Calculated properties

Formula & Symmetry & Case & measured & Theory & Calculated band gap [eV] \\
\hline
lanthanum zinc titanate (La₂ZnTiO₆) & R-3, No. 148 & (0001) in-plane biaxial strain of -1% & unstrained La2ZnTiO6 (P21/c): band gap = 3.9 eV (powder, diffuse reflectance) & LDA & 3.02 \\
AlGaMgO4 & R3m & at 9 GPa & - & vdW-DF-C09 & 3.15 \\
ZnO & P4/mmm & +2.4% biaxial strain in the (001) plane & unstrained ZnO (phase not stated): band gap = 3.37 eV (direct, bulk, approximate) & r²SCAN & 0.00 \\
KScHf₂O₆ & P4/mmm, No. 123 & - & - & revTPSS & 1.93 \\
InSbTe3 & - & sheet, on the lattice of BiSbTe3 & - & PBE+rVV10L & 0.00 \\
CuSbF4 & Cmmm & at 6 GPa & - & PW91 & 0.00 \\
zinc-blende AlP & F-43m & +2.25% shear strain between [110] and [001] & unstrained AlP (F-43m): band gap = 2.45 eV (300 K, indirect) & PW91 & 1.53 \\
CaZnO₂ & P3m1, No. 156 & (0001) in-plane biaxial strain of -1% & - & PBE0@PBE & 4.85 \\